As measured, SiC (cubic, F-43m) has a smallest direct gap of 6.0 eV (300 K). As measured, SiC (phase not stated) has a density of 3.22 g/cm³ (true density).
Task: estimate the HSE06 result for carborundum [Aem2].
Answer: computed least direct gap 3.15 eV, density 3.20 g/cm³ and energy above competing phases 42 meV/atom

Task: estimate the HSE06 result for Li4Sr4Sb3As [Pm].
Answer: computed least direct gap 1.31 eV and computed band gap with spin-orbit coupling 1.15 eV

Q: What does r2SCAN give for Cu4WO5 [I4]?
A: The computed least direct gap is 1.63 eV.

Q: What does HSE06 give for Bi4Ga5Rh3O18 [P2]?
A: The computed least direct gap is 2.75 eV.

Experiment gives Fe0.5Ni0.5Sb3 (alloy, skutterudite, Im-3) a density of 7.47 g/cm³ (298 K, X-ray density). Experiment gives FeNiSb6 (alloy, Im-3) a band gap of 0.16 eV (approximate).
Q: What does r2SCANh give for FeNiSb6 [Pn-3]?
A: The computed least direct gap is 0.25 eV, the density is 7.55 g/cm³ and the energy above competing phases is 31 meV/atom.

Task: estimate the HSE06+D3 result for Cd5Mn(OH)2Cl10 [R-3m].
Answer: computed least direct gap 2.05 eV, computed band gap with spin-orbit coupling 1.95 eV, density 4.07 g/cm³ and energy above competing phases 59 meV/atom

Q: What does r2SCAN+rVV10 give for germanium disulphide [I2_12_12_1]?
A: The computed least direct gap is 2.03 eV.

Q: What does HSE06 give for Hf3TiO8 [P-1]?
A: The computed least direct gap is 4.66 eV and the computed band gap with spin-orbit coupling is 4.59 eV.

Task: estimate the HSE06 result for ZnNiB2O5 [P-1].
Answer: computed least direct gap 5.57 eV, density 4.37 g/cm³ and energy above competing phases 41 meV/atom

Q: What does HSE06 give for KAlTi2N4 [R-3m]?
A: The computed least direct gap is 3.13 eV.

Task: estimate the HSE06 result for Ho3As5O12 [R3] (remark: 4f levels left out).
Answer: computed least direct gap 4.94 eV and computed band gap with spin-orbit coupling 4.88 eV

Q: What does HSE06+D3 give for Rb2(NO2)Br [Amm2]?
A: The computed least direct gap is 4.67 eV, the computed band gap with spin-orbit coupling is 4.60 eV, the density is 3.58 g/cm³ and the energy above competing phases is 10 meV/atom.

Task: estimate the HSE06 result for BaTiO2(O2) [P4bm].
Answer: computed least direct gap 4.26 eV and computed band gap with spin-orbit coupling 4.26 eV

Task: estimate the r2SCAN+U result for YNiO3 [P21/c].
Answer: computed least direct gap 0.53 eV

Q: What does HSE06 give for KAl5O2N4 [I-4m2]?
A: The computed least direct gap is 5.08 eV.

Q: What does HSE06 give for RbCuO2 [Cmcm]?
A: The computed least direct gap is 3.42 eV.

Task: estimate the HSE06 result for BaCdO2 [P3_121].
Answer: computed least direct gap 2.99 eV

Q: What does HSE06 give for chalcopyrite MgGeSb2?
A: The computed least direct gap is 1.00 eV and the computed band gap with spin-orbit coupling is 0.82 eV.

Task: estimate the HSE06 result for BeZnSi2As4 [P222_1].
Answer: computed least direct gap 1.59 eV and computed band gap with spin-orbit coupling 1.49 eV

Q: What does HSE06 give for Mg2PN3 [Cmc21]?
A: The computed least direct gap is 5.80 eV.

Task: estimate the HSE06 result for Ag2CuReO4Te [P2_12_12_1].
Answer: computed least direct gap 2.45 eV and computed band gap with spin-orbit coupling 2.37 eV

Q: What does HSE06 give for Na2SrV4O12 [P4/nbm]?
A: The computed least direct gap is 4.58 eV and the computed band gap with spin-orbit coupling is 4.58 eV.

Q: What does HSE06 give for KHfAsSe [R3m]?
A: The computed least direct gap is 2.00 eV and the computed band gap with spin-orbit coupling is 0.96 eV.

Task: estimate the HSE06 result for Ba2InAlO5 [Imma].
Answer: computed least direct gap 3.28 eV, density 6.01 g/cm³ and energy above competing phases -19 meV/atom

Task: estimate the HSE06 result for Ba2TiS4 [Pnma].
Answer: computed least direct gap 2.98 eV and computed band gap with spin-orbit coupling 2.97 eV

Measurements on Tl3AsSe3 (R3m) find a band gap of 1.3 eV.
Task: estimate the HSE06 result for thallium arsenic selenide [R3m].
Answer: computed least direct gap 1.02 eV and computed band gap with spin-orbit coupling 0.92 eV

Task: estimate the HSE06 result for Hf2N2Po [P2_1/m].
Answer: computed least direct gap 1.52 eV and computed band gap with spin-orbit coupling 0.60 eV

Task: estimate the HSE06 result for NaMo3Se3 [P6_3/m].
Answer: computed least direct gap 0.47 eV

Q: What does HSE06 give for aluminium tetraoxycarbide [Cc]?
A: The computed least direct gap is 5.08 eV.

Q: What does HSE06 give for Ra2Ba2CuAsS3 [P63/mmc]?
A: The computed least direct gap is 1.58 eV and the computed band gap with spin-orbit coupling is 1.16 eV.

Task: estimate the HSE06 result for Sc4Hf3O12 [P-1].
Answer: computed least direct gap 6.09 eV and computed band gap with spin-orbit coupling 6.01 eV

In experiments on MgSO4 (Cmcm), the density is 2.96 g/cm³ (orthorhombic).
Q: What does r2SCAN0 give for α-anhydrous magnesium sulfate?
A: The computed least direct gap is 9.34 eV, the density is 3.07 g/cm³ and the energy above competing phases is -83 meV/atom.